According to DFT (PBEsol), In2MnFeO6 (space group P-6m2) (+3% biaxial strain in the (0001) plane, other dimensions held) has a magnetization M of 0.86 μ_B/atom.
According to DFT (PBE), BaFe8Cd3 (space group I4_1/amd) has a magnetization M of 1.68 μ_B/atom.
According to DFT-LDA, CoPtPdMn (space group Pmmm) (-2.4% uniaxial strain along [010], other dimensions held) has a magnetization M of 0.00 μ_B/atom.
According to PBE+U, Ba2Ni3F10 (space group C2/m) has a magnetization M of 0.00 μ_B/atom.
At the DFT (PBEsol) level, Mn6CuZnN2 (space group P4/mmm) shows a magnetization M of 0.74 μ_B/atom.
According to PW91, CrVO4-type PVO4 (remark: not the ground state) has a magnetization M of 0.33 μ_B/atom.
At the DFT (r2SCAN) level, VCuCl2F (space group P2/m) (remark: not the ground state) shows a magnetization M of 0.60 μ_B/atom.
According to PBE+U, Eu3Pd20As6 (space group Fm-3m) has a magnetization M of 0.73 μ_B/atom.
At the DFT-LDA level, Mn3Ni2AgP3 (space group Amm2) (-0.8% biaxial strain in the (001) plane) shows a magnetization M of 0.65 μ_B/atom.
At the DFT (PBEsol) level, CoFeGa4O8 (space group F-43m) (at 9 GPa) shows a magnetization M of 0.50 μ_B/atom.
At the DFT (PBE) level, MnAg (space group Pm-3m) (remark: not the ground state) shows a magnetization M of 2.08 μ_B/atom.
At the DFT (PBE) level, HFeSe2 (space group Pnnm) (-1% biaxial strain in the (001) plane) shows a magnetization M of 0.23 μ_B/atom.
According to rev-vdW-DF2, VMoSe2Te2 (space group P-6m2) has a magnetization M of 0.16 μ_B/atom.
At the DFT (PBEsol) level, Ni2MnIn (space group Fm-3m) (-2.4% biaxial strain in the (001) plane, other dimensions held) shows a magnetization M of 1.04 μ_B/atom. As measured, unstrained Ni2MnIn (L2_1, Fm-3m) has a saturation moment per atom of 1.11 μB.
At the DFT (PBE) level, PbRuO3 (space group Pm-3m) (at 7.5 GPa) shows a magnetization M of 0.30 μ_B/atom.
At the revPBE level, cubic perovskite BaRuO3 (remark: doubtful) shows a magnetization M of 0.33 μ_B/atom. Measurements on BaRuO3 (Pm-3m) find a saturation moment per atom of 0.16 μB (3C cubic perovskite).